Computed values

| compound | space group | system | functional | remark | result | experimental value |
|---|---|---|---|---|---|---|
| Pb3SnO4 | Pm | +1% biaxial strain in the (001) plane | rev-vdW-DF2 | doubtful | hole effective mass (harmonic mean over directions) 1.021 mₑ | - |
| ordered InGa₀.₅Al₀.₅S₃ | P-6m2 | pressure: 3 GPa | PBE | - | calculated energy gap 0.58 eV | - |
| Ti₂PbSrO₆ | Pmm2 | - | PBEsol+U | - | calculated E_g (direct) 3.141 eV | - |
| InBi₃O₄Se₂ | Amm2 | - | PBEsol | - | E_f -1.04 eV per atom | - |
| In2Ga2N3As | R3m | - | PET-OMat-S (machine-learned potential) | - | single-crystal elastic constant C11 156.0 GPa; single-crystal elastic constant C12 69.59 GPa; single-crystal elastic constant C13 24.57 GPa; single-crystal elastic constant C33 94.24 GPa; single-crystal elastic constant C44 -12.08 GPa | - |
| Ru₂HfN₃ | P-3m1 | - | PBE | - | volume per atom 10.4 Å^3/atom | - |
| SiPb | P6₃/mmc | - | PBEsol | - | volume per atom 25.5 Å^3/atom | - |
| CrN | P-6m2 | ε_biax = +2.4% in the (11-20) plane | PBE | - | (11-20) out-of-plane strain -1.033 % | - |
| WNb2 | P-3m1 | +0.5% biaxial strain in the (0001) plane | PBEsol | - | volume per atom 16.8 Å^3/atom | - |
| ZrO2 | P42/nmc | - | MACE-MPA-0 (machine-learned potential) | without LO-TO splitting | ω_max(Γ) 598 cm-1 | highest zone-centre phonon = 648 cm⁻¹ (tetragonal, powder, Raman spectroscopy) |
| NbTa₂HfO₈ | Imm2 | - | MACE-MPA-0 (machine-learned potential) | - | lowest Γ-point phonon frequency excluding acoustic modes (imaginary reported as negative) 60.83 cm-1 | - |
| SnMgO₂ | P4mm | - | PBE+D3(BJ) | - | lattice constant a 3.868 angstrom; unit-cell edge length c 4.595 angstrom; calculated density 4.227 g/cm3; average nearest-neighbour interatomic distance 2.058 angstrom | - |
| SiC | P-6m2 | - | PBEsol | - | DOS near E_F (about ±0.2 eV) 0.285 states/eV per atom; mean Fermi speed 10.90 10⁵ m/s; ΔE relative to P3m1 1206 meV/atom | - |
| ordered Hf₀.₅Ti₀.₅NbO₄ | Cmm2 | ε_[001] = -1.5%, uniaxial | PBEsol | - | calculated energy gap 0.00 eV | - |
| Ni6BSi2 | P-62m | - | PBEsol | - | volume per atom 10.0 Å^3/atom | volume = 10.38 Å³/atom (diffraction) |
| NbWC2 | R-3m | - | PBE | - | calculated energy gap 0.00 eV | - |